Computed values

formula & symmetry & theory & result & experiment \\
\hline
LiAlGeN2 & P-3m1 & r2SCAN+rVV10 & magnetic moment per atom 0.00 μ_B/atom & - \\
GdOs2CP & Cmcm & DFT (r2SCAN) & ΔEf -0.56 eV/atom & - \\
LaPdCd2 & Cmcm & DFT (r2SCAN) & density ρ 8.40 g/cm3; energy relative to the most stable decomposition products -54 meV per atom; cohesive energy (E_coh) 3.18 eV/atom; total DOS at the Fermi energy 0.41 per eV per atom & - \\
Na2CdPb & Cmcm & DFT (r2SCAN) & volume 29.0 Å³ per atom & Na2CdPb (F-43m): volume = 25.22 Å³/atom (diffraction) \\